Simulation summary

At the PET-MAD-S 1.6+D3(BJ) (machine-learned potential) level, lithium arsenide (Li3As) (P63/mmc) shows a V/N of 15.3 Å3/atom. In experiments on it, the volume is 16.27 Å³/atom (diffraction). According to DFT (r2SCAN), MgCdSTe (Pmc21) has a V/N of 28.8 Å3/atom. At the DFT-PBEsol level, Sc3ZrPd2 (P4/mmm) shows a V/N of 19.1 Å3/atom. At the PET-OMAD-S (machine-learned potential) level, Pt9Ag2Au4 (P-1) shows a V/N of 15.6 Å3/atom. At the MACE-MPA-0 (machine-learned potential) level, D022 MoNi3 shows a V/N of 12.0 Å3/atom. When MoNi3 (Pmmn) is measured, the volume is 11.90 Å³/atom (diffraction). At the DFT-PBEsol level, Cs4PdPtTe4 (C2/m) shows a V/N of 37.1 Å3/atom. At the DFT-PBEsol level, HfIrCoGa (F-43m) shows a V/N of 14.5 Å3/atom. According to DFT-PBEsol, MoAsP (P1) has a V/N of 15.5 Å3/atom. According to r²SCAN+SOC, MgYRh (Pnma) has a V/N of 20.6 Å3/atom. At the PET-OMat-S (machine-learned potential) level, SrCa3Hf4Sb8 (R-3m) shows a V/N of 28.6 Å3/atom. At the DFT (LDA) level, Be6SeS5 (P31m) shows a V/N of 15.5 Å3/atom. According to DFT (r2SCAN), Zr3Rh2PdIn3 (P-62m) has a V/N of 19.0 Å3/atom. According to DFT (r2SCAN), Ca6SeS5 (C2/m) has a V/N of 23.7 Å3/atom. At the DFT-PBEsol level, HfNb2Pd15Si3 (Cmmm) shows a V/N of 15.1 Å3/atom. At the DFT (r2SCAN) level, BaRuPF (P4/nmm) shows a V/N of 19.5 Å3/atom. At the DFT-PBEsol level, Pb2Sn2S3Te (Pmm2) shows a V/N of 26.8 Å3/atom. According to hybrid DFT (HSE06), Ba2SrSeO6 (Fm-3m) has a V/N of 14.6 Å3/atom. According to DFT-PBEsol, Co2AlGe2 (C2/m) has a V/N of 13.2 Å3/atom. At the r²SCAN+rVV10 level, FePt3Cu4 (P-1) shows a V/N of 13.1 Å3/atom. At the DFT-PBEsol level, RbO2F2 (C2/m) shows a V/N of 20.4 Å3/atom. At the DFT-PBEsol level, Cd4ZnSTeSe3 (C2) shows a V/N of 27.4 Å3/atom. According to DFT (r2SCAN), Sr2Zn2In3Ga3 (C2) has a V/N of 23.4 Å3/atom. At the MACE-MPA-0 (machine-learned potential) level, HfTi2C3 (I4/mmm) shows a V/N of 11.1 Å3/atom. At the DFT (r2SCAN) level, TiVO4 (P21/m) shows a V/N of 15.7 Å3/atom. At the rev-vdW-DF2 level, Sb8Se5STe6 (Cm) shows a V/N of 29.5 Å3/atom. At the DFT (r2SCAN) level, TmNi2P2 (I4/mmm) shows a V/N of 13.7 Å3/atom. According to SevenNet-l3i5 (machine-learned potential), tetragonal zirconium oxide has a V/N of 11.7 Å3/atom. Measurements on it find a volume of 11.16 Å³/atom (diffraction). At the hybrid DFT (HSE06) level, Sr2InGa3O8 (R-3m) shows a V/N of 13.1 Å3/atom. According to DFT-PBEsol, V3Ru4Zn (R-3m) has a V/N of 13.1 Å3/atom. According to PET-OMat-S (machine-learned potential), InPd2SbBi (C2/m) has a V/N of 23.3 Å3/atom. At the PET-OMat-S (machine-learned potential) level, Ru4Ir3RhCo6 (Pm) shows a V/N of 13.0 Å3/atom. According to DFT (r2SCAN), GaBNP (P3m1) has a V/N of 11.8 Å3/atom.